TaP [I41md] | PET-OMAD-S (machine-learned potential) (remark: without LO-TO splitting) | highest-frequency Γ mode without LO–TO splitting 394 cm⁻¹ [experiment: highest zone-centre phonon 411 cm⁻¹ (single crystal, Raman at room temperature)]